First-principles data

Q: What does DFT-PBEsol give for In<sub>4</sub>AuCu in I422?
A: The D(E) averaged from about 0.2 eV below to about 0.2 eV above E<sub>F</sub> is 0.385 states/eV per atom.

Q: What does DFT-HSE06 give for LuScAsTe in R3m?
A: The calculated band-gap energy is 0.00 eV.

Q: What does DFT-r2SCAN give for HfZrPtN in P-6m2?
A: The D(E) averaged from about 0.2 eV below to about 0.2 eV above E<sub>F</sub> is 0.705 states/eV per atom.

Q: What does DFT-r2SCAN give for Ca<sub>2</sub>AsP<sub>3</sub>N<sub>8</sub> in P1 (remark: doubtful)?
A: The harmonic mean of the directional hole effective masses is 1.305 m0.

Task: estimate the r²SCAN+SOC result for SrZnPdGe<sub>2</sub> in I-4m2.
Answer: enthalpy of formation -0.60 eV/atom

Experiment gives unstrained LaFeO3 (orthorhombic perovskite, Pnma) an ordered moment of 4.6 μB (for Fe).
Task: estimate the DFT-r2SCAN result for rhombohedral lanthanum iron oxide (under uniaxial strain of -1% in the [0001] direction).
Answer: electron spin polarization in an energy window around E<sub>F</sub> -17.06 %, max. atomic spin moment m<sub>s</sub> 4.030 μ_B, energy relative to the unstrained structure 0.966 meV atom⁻¹ and uniaxial normal stress (compression negative) -2.332 GPa

Task: estimate the r²SCAN+D4 result for BaSrCaS<sub>3</sub> in C2/m.
Answer: mean high-frequency relative permittivity 4.473 and direction-averaged n(0) 2.115

Task: estimate the r²SCAN+SOC result for Ti<sub>2</sub>AgPtGa<sub>2</sub> in P-6m2.
Answer: mean atomic volume 15.7 Å^3/atom